Cl3RbV [P63/mmc] by PBEsol+DMFT (remark: not the ground state) → highest long-lived on-site d-electron moment in the paramagnetic (PM) phase 2.909 Bohr magnetons, largest instantaneous d-shell magnetic moment 3.002 Bohr magnetons
ordered BBr0.5I2.5 [Pm], at 2 GPa by rVV10 (remark: without LO-TO splitting) → highest optical phonon frequency at Γ 713 cm^-1
Fe3Ga [Immm], +2% uniaxial strain along [010], other dimensions held by LDA (VWN) → DOS within ~0.2 eV of E_F 0.773 states/eV per atom, Fermi-surface average of v_F 2.979 10⁵ m/s, spin polarization around the Fermi energy -28.99 %, largest on-site spin moment 2.305 Bohr magnetons [expt.: unstrained Fe3Ga (Fm-3m): ordered moment 1.7 μB (for Fe)]
Eu2Cu2SiGe [P-6m2] by r2SCAN → compression modulus 68 GPa
lime (calcia), at 12 GPa by MACE-MPA-0+D3(BJ) (machine-learned potential) → atomic volume 13 Å^3/atom [expt.: CaO (Fm-3m) at ambient pressure: volume 13.92 Å³/atom (300 K, diffraction)]
wurtzite indium(III) arsenide [P63mc] by HISS → atomic volume 28 Å^3/atom [expt.: InAs (F-43m): volume 27.79 Å³/atom (diffraction)]
MnRh2Al3 [P4/mmm] by LDA → magnetic moment 0.3 μB/atom
YScAl4 [F-43m] by HISS → ν_VRH 0.189, longitudinal acoustic velocity (polycrystalline average) 7.292 km s⁻¹, polycrystalline shear wave velocity 4.515 km s⁻¹, θ_D from elastic constants 554.5 K